DFT results

When VGaCGe (R3m) is calculated with DFT-PBE, the calculated band gap is 0.00 eV. When AuMgP (P-62m) (at the lattice parameters of MgAgP) is calculated with HSEsol, the calculated band gap is 0.00 eV. We ran DFT (LDA) on a 2D slab of BiSbS3 (+0.8% in-plane biaxial strain) and found that its calculated band gap is 0.66 eV. When cubic barium zirconium oxide (Pm-3m) ((110)-plane biaxial strain: +0.8%) is calculated with GW (G₀W₀@PBE), the calculated band gap is 4.41 eV. As measured, BaZrO3 (Pm-3m) has an optical gap of 4.76 eV (assuming an indirect gap, at an unstated temperature, from a Tauc plot of transmission, on a single crystal). When SnGe4SSe4 (C2/m) is calculated with PBE0@PBE (remark: doubtful: the step to a band edge, which was taken from another method's bands, may not hold here), the calculated band gap is 0.00 eV. When hafnium titanate (P-4m2) is calculated with DFT-PBE, the calculated band gap is 2.39 eV. Experiment gives HfTiO4 (orthorhombic, Pbcn) an optical gap of 3.42 eV (film, as deposited, indirect allowed transition, XPS Hf:Ti 0.48:0.52, optical absorption). When Pb2MnHfSi2 (C2/m) (at the lattice parameters of NbMnPb2Si2) is calculated with optB88-vdW, the calculated band gap is 0.00 eV. When NiCo2Si6 (I4/mmm) (uniaxial strain ∥ [100]: -1%) is calculated with BLYP, the calculated band gap is 0.00 eV.